Computed values

| crystal | symmetry | case | experiment | functional | atomic volume [Å3/atom] |
|---|---|---|---|---|---|
| Ge2N2O | Cmc21 | -0.8% biaxial strain in the (001) plane | unstrained Ge2N2O (Cmc21): volume 13.68 Å³/atom (diffraction) | r²SCAN | 14 |
| Ba5Se4Te | Immm | - | - | AM05 | 37 |
| HfSi5C6 | R3 | -3% biaxial strain in the (0001) plane | - | rMS-RPBEl | 11 |
| InAgLiCl₃ | Imm2 | - | - | MACE-MPA-0 (machine-learned potential) | 25 |
| Mo₂Si₃C₅ | R3m | - | - | LDA | 11 |
| V4GaSnC2 | P-6m2 | - | - | LDA | 12 |
| bct Si | I4/mmm | - | Si (Fd-3m): volume 20.02 Å³/atom (diffraction) | Tersoff (force field) | 21 |
| VTaNb | Imma | - | - | r²SCAN | 17 |
| RhK₂CsCl₆ | R3̄ | 6 GPa | - | PBEsol | 23 |
| ScCa₂O₃ | Immm | - | - | rSCAN | 13 |
| Zn₂Zr₇HfMg₂ | I4mm | +3% [001] uniaxial strain | - | PBEsol | 21 |
| Sn₂Al₃PtY₃ | P6̄2m | - | - | r²SCAN | 22 |
| LaZrCo2Si2 | P-3m1 | -2% biaxial strain in the (0001) plane | - | PBEsol | 17 |
| Pd₅Rh | P4/mmm | -1% biaxial strain parallel to (100) | - | HSE06 | 15 |
| MgHg3S4 | P3m1 | - | - | r²SCAN | 25 |
| RbCsO₂Cl | Cm | - | - | BEEF-vdW | 32 |
| Hf2InN | R-3m | - | - | r²SCAN | 17 |
| VZr₂C₃ | Immm | - | - | r²SCAN | 12 |
| Zr3S4Te2 | P-3m1 | at 6 GPa | - | r2SCAN+rVV10 | 22 |
| Mg₄BeSSe₄ | R3m | - | - | HSE06 | 24 |
| TiCdCu₂STe₃ | Cm | - | - | PBEsol | 26 |
| CuNi3Al4 | Cmmm | - | - | r²SCAN | 12 |
| Pb₄SnGe₅ | R3m | - | - | HSE06 | 31 |
| Ge₄C | R3m | +1% biaxial strain parallel to (0001) | - | PBEsol | 19 |
| Al₂Ru | I4/mmm | - | - | PBEsol | 14 |
| AuSn2Sb | R-3m | +1% biaxial strain in the (0001) plane | - | LAK | 29 |
| PbNa₂GeSe₄ | Cm | - | - | r²SCAN | 26 |
| K₂TeCl₄I₂ | I4/m | - | - | r²SCAN | 35 |
| W2Ru2CuAl3 | P4mm | - | - | r²SCAN | 14 |
| Ru2Cu2Co | Immm | - | - | PET-OMat-S (machine-learned potential) | 13 |
| Sn₄AgPd | P4/mmm | - | - | WC | 24 |
| TaNb2C3 | P4/nmm | - | - | r²SCAN | 11 |